Computed values

formula & space group & system & lab value & functional & remark & result \\
\hline
tetragonal BaCuGa3(100) surface & #107 & 8.8 Å film & - & HSE06 & doubtful & density of states within about 0.2 eV of the Fermi energy 0.493 states/eV per atom \\
NbW2ReSe8 & Imm2, #44 & neutral rhenium antisite on the selenium site (site 1 of 4), 24-atom cell & - & rVV10 & doubtful & net spin magnetization integrated over the cell 0.215 Bohr magnetons; maximum site-projected spin moment 0.106 Bohr magnetons \\
tetragonal LiSr2AgO4 & #123 & neutral vacant Li site (VLi), 32-atom cell & - & PBEsol & - & computed largest E_g near the Fermi energy 0.877 eV; computed energy separation between the highest filled and lowest empty states 0.000 eV \\
zinc-blende ZnO & - & substitutional Na on the Zn site (NaZn), 1 in 16 & undoped ZnO (zinc blende, F-43m): band gap 3.27 eV & r2SCAN & - & computed largest E_g near the Fermi energy 1.384 eV; computed energy separation between the highest filled and lowest empty states 0.000 eV \\
monoclinic Ag2SbF8(001) surface & #12 & 8.8 Å film & - & PBEsol & - & conduction band minimum below the vacuum level 7.10 eV \\
SnGe2Se2Te & P3m1 & - & - & PBEsol & - & bulk modulus 46 GPa \\
RbBe4As3 & P4/mmm & neutral As vacancy (4-fold site), 32-atom cell & - & r²SCAN+D3(BJ)-ATM & - & net spin magnetization integrated over the cell 0.936 Bohr magnetons; maximum site-projected spin moment 0.090 Bohr magnetons \\
tetragonal Ru2Pd2SbAs & #115 & - & - & PBEsol & - & polycrystalline shear wave velocity 2.413 km/s; Debye temperature derived from elastic moduli 315.2 K \\
TiWCu & - & (100) surface slab, about 8 Å thick (on the ordered crystal's own axes) & - & r2SCAN & - & vacuum work function 3.88 eV \\
tetragonal YBiV2O8 & #119 & substitutional H on the O site (H_O) (site 2 of 2), 12.5% H & undoped Bi0.5Y0.5VO4 (alloy, I41/amd): band gap 2.7 eV (diffuse reflectance onset) & HSE06 & - & computed largest E_g near the Fermi energy 2.892 eV; computed energy separation between the highest filled and lowest empty states 2.892 eV; net spin magnetization integrated over the cell 1 Bohr magnetons \\
orthorhombic Ag2HgSnSe4 & #31 & substitutional Si on the Sn site (SiSn), 1 in 4 & - & r2SCAN & - & cell length a 8.378 Å; b-axis length 7.452 Å; c-axis length 7.065 Å; average distance from the impurity site to the 4 nearest atoms 2.301 Å; atomic volume change ΔΩ/Ω_0 -2.223 % \\
tetragonal TaNbSn & #107 & - & - & PBEsol & - & volume 18.7 Å³ per atom \\
trigonal Ga3Al2SbN3As3 & #157 & - & - & PBEsol & - & lowest zone-centre optic mode frequency (negative when imaginary) 23.23 cm-1 \\
tetragonal NbW & #129 & - & - & MS0 & - & density of states within about 0.4 eV of the Fermi energy 0.638 states/eV per atom \\
rhombohedral Sc4CoPd2Zn(10-10) surface & #166 & 6.6 Å film & - & AM05 & - & vacuum work function 2.77 eV \\
cubic dysprosium monoselenide & #225 & - & - & PBEsol+SOC & - & net spin moment 2.17 μ_B/atom \\
rhombohedral YScSe2 & #166 & substitutional S on the Se site (SSe), 1 in 14 & - & r²SCAN+D3(BJ)-ATM & - & density of states within about 0.4 eV of the Fermi energy 0.495 states/eV per atom \\
triclinic Sn4Ge4SeSTe6 & #2 & - & - & N12 & - & volume 27.4 Å³ per atom \\
triclinic Sn2Ge6SeTe7 & #1 & neutral Sn interstitial (Sn_i), 32-atom cell, from the pure elements & - & optPBE-vdW & doubtful: it includes the strain energy of another functional's geometry & formation enthalpy 2.89 eV \\
cubic LiRhGa2 & #225 & - & - & r²SCAN+rVV10 & - & density of states within about 0.4 eV of the Fermi energy 0.356 states/eV per atom \\
tetragonal Sr2Cu2SSeF2 & #99 & neutral vacant F site (VF), 32-atom cell & - & r2SCAN & - & net spin magnetization integrated over the cell 1 Bohr magnetons; maximum site-projected spin moment 0.035 Bohr magnetons \\
tetragonal Nb2Rh2InSb & #122 & neutral Rh on the Sb site (RhSb), 24-atom cell, from the pure elements & - & SOGGA & doubtful: it includes the strain energy of another functional's geometry & formation enthalpy 4.18 eV \\
Sc4PSe2S & P2/m & Cl substituting for S, 1 in 4 & - & r2SCAN & - & density of states within about 0.4 eV of the Fermi energy 0.471 states/eV per atom \\
GaS2 & P-1 & - & - & HSE06+D3 & - & volume 23.3 Å³ per atom \\